LaAuSb2 (P4/nmm) was studied in PBE0, where its lattice constant a equals 4.417 Å and its lattice constant c equals 10.710 Å. When it is measured, a = 4.434, c = 10.472 Å (tetragonal ZrCuSi2 type, powder XRD).

antifluorite sodium selenide (Fm-3m) (on the r2SCAN+rVV10 structure) was studied in r2SCANh, where its calculated least direct gap equals 3.22 eV.

indium(III) antimonide (on the r2SCAN+rVV10 structure) was studied in PBE0, where its calculated band gap equals 0.9 eV. In the lab, it shows a band gap of 0.18 eV (sphalerite, at Γ).

Within r2SCAN-L, IrGe (Pnma) is found to have a lattice constant a of 5.581 Å, a lattice constant b of 3.642 Å and a lattice constant c of 6.298 Å. Experimentally, it has a = 5.605, b = 3.484, c = 6.296 Å (orthorhombic MnP-type, Pnma setting, single crystal X-ray diffraction, on the paper's own axes).